First-principles data

| Formula | Space group | Case | Functional | Remark | Result | expt. |
|---|---|---|---|---|---|---|
| MgCd5Hg2Te8 | Pm | neutral Te vacancy (site 5 of 8), 32-atom cell | r2SCAN+SOC | - | DOS within ~0.4 eV of EF 0.132 states/eV per atom | - |
| ZrSiO4 | I41/amd | W substituting for Si, 1 in 6 | GGA-PBEsol | doubtful: two programs disagree under PBEsol | energy of substitution 6.37 eV | - |
| rhombohedral Sb4Te3 | R-3m, #166 | chromium substituting for antimony (3-fold site), substituted fraction x = 1/16 | r2SCAN+rVV10 | - | net magnetic moment of the simulation cell (spin only) 3 μB; maximum spin magnetic moment on a single atom 3.700 μB | - |
| YScCu | - | (110) film, about 12 Å thick (on the ordered crystal's own axes), with Pd for the outermost Cu | r²SCAN | - | magnetic moment 0.14 μB/atom | - |
| tetragonal Ir4Ni5 | I4/mmm, #139 | - | r²SCAN | - | DOS within ~0.4 eV of EF 1.387 states/eV per atom | - |
| monoclinic CGa3N3Si | Pm, #6 | neutral nitrogen-on-gallium antisite defect (site 1 of 3), 32 atoms per supercell | LAK | - | net magnetic moment of the simulation cell (spin only) 2 μB; maximum spin magnetic moment on a single atom 0.852 μB | - |
| Ti3VFe4 | P4/mmm | (110) surface, 6.1 Å film | GGA-PBEsol | - | calculated band gap 0.00 eV | - |
| MgLa2Al | Fm-3m | - | HSE | - | calculated band gap 0.00 eV | - |
| Ta3Si2 | P4/mbm | - | PET-OMAD-S (machine-learned potential) | - | mean atomic volume 15.4 Å³/atom | - |
| monoclinic zirconium triselenide | P2_1/m, #11 | germanium substituting for selenium (site 2 of 3), substituted fraction x = 1/24 | rVV10 | - | DOS within ~0.4 eV of EF 0.137 states/eV per atom | - |
| BaHOCl | Pnma | (010) surface, 11.9 Å film | vdW-DF-cx | - | IP 5.45 eV | - |
| Sb6Se2Te7 | P1 | Bi substituting for Sb (site 6 of 6), 1 in 12 | MACE-MPA-0 (machine-learned potential) | doubtful: it includes the strain energy of another functional's geometry | energy of substitution -0.29 eV | - |
| monoclinic Cd5Mg3Te8 | Pm, #6 | - | HSE | - | calculated widest band gap in the vicinity of the Fermi level 2.020 eV; calculated E_gap (HOMO-LUMO) 2.020 eV | - |
| tetragonal BaFGaSb(100) slab | P4/nmm, #129 | 9.6 Å thin film | HSE | - | calculated smallest valence-to-conduction band gap at the same k-point 0.994 eV | - |
| quadruple perovskite Cr4Cu3LaO12 | - | - | r²SCAN | doubtful | cell parameter a 7.305 angstrom | a = 7.32 Å (300 K, time-of-flight neutron powder diffraction) |
| tetragonal GaIn2Zr(100) slab | I4/mmm, #139 | 4.1 Å thin film | r²SCAN | doubtful | DOS within ~0.2 eV of EF 0.827 states/eV per atom | - |
| orthorhombic Cl10K4ORe2 | Fmmm, #69 | technetium substituting for rhenium, substituted fraction x = 1/4 | GGA-PBEsol | not the ground state; doubtful: the cells may be in different spin or electronic states, so their differences needn't come from the stated change | energy of substitution -0.69 eV | - |
| orthorhombic Al3La3Si | Imm2, #44 | - | r²SCAN | - | formation energy from the elements -0.57 eV/atom | - |
| orthorhombic BrF3K2Pd(010) slab | Amm2, #38 | 9.9 Å thin film | GGA-PBEsol | - | IP 5.09 eV | - |
| Cd4Hg2Se5Te | Cm | - | r²SCAN | doubtful: the gap is so narrow that the bands may be inverted | hole effective mass (harmonic mean over directions) 0.124 m0 | - |
| cubic copper(I) tetracyanoborate | P-43m, #215 | indium substituting for copper, substituted fraction x = 1/4 | TASK | doubtful: the result may have an error that comes from the set-up or the analysis | maximum spin magnetic moment on a single atom 0.147 μB | - |
| Ca3Lu4O9 | R3 | - | SevenNet-l3i5 (machine-learned potential) | - | shear modulus (VRH average) 52.61 GPa; VRH-averaged elastic modulus E 138.2 GPa; elastic modulus C11 215.3 GPa; elastic modulus C12 98.30 GPa; elastic modulus C13 59.13 GPa; elastic modulus C33 249.3 GPa | - |
| tetragonal Pt5Ru3(110) slab | P4/mmm, #123 | 7.7 Å thin film | LDA | - | work function Φ 5.64 eV | - |
| trigonal O6SnWZn | P-31c, #163 | - | r²SCAN | - | mean atomic volume 11.2 Å³/atom | - |
| tetragonal Ga2NiRh3(110) slab | P4/mmm, #123 | 8.4 Å thin film | GGA-PBEsol | - | DOS within ~0.2 eV of EF 0.958 states/eV per atom; maximum spin magnetic moment on a single atom 0.764 μB | - |
| hexagonal CSV2 | P6_3/mmc, #194 | magnesium substituting for vanadium, substituted fraction x = 1/16 | GGA-PBEsol | - | cell parameter a 3.094 angstrom; c-axis lattice parameter 10.65 angstrom; mean dopant-site bond length (CN = 3) 2.154 angstrom; change in average atomic volume 1.294 % | - |
| orthorhombic Ge3Si5Sn2 | Imm2, #44 | neutral germanium vacancy (site 3 of 3), 30 atoms per supercell | HSE | - | calculated E_gap (HOMO-LUMO) 0.000 eV | - |
| rhombohedral Al4AsIn3Sb6 | R3m, #160 | neutral copper interstitial, 42 atoms per supercell | r²SCAN | - | maximum atomic displacement in the host lattice 0.107 angstrom | - |
| hexagonal Sc6Te2Zn(10-10) slab | P-62m, #189 | 13.3 Å thin film | LDA | doubtful: it includes the strain energy of another functional's geometry | surface energy γ 1.08 J m-2 | - |
| trigonal Al2C3InN3Si3 | P31m, #157 | - | PBE0 | - | calculated band gap 4.85 eV | - |
| tetragonal MgPd5Te | P4/mmm, #123 | neutral palladium-on-tellurium antisite defect, 28 atoms per supercell | HSE | - | DOS within ~0.4 eV of EF 0.398 states/eV per atom | - |
| cubic AlPtRuZn | F-43m, #216 | neutral aluminum-on-ruthenium antisite defect, 32 atoms per supercell, pure elements as reference | r²SCAN | - | E_form 0.48 eV | - |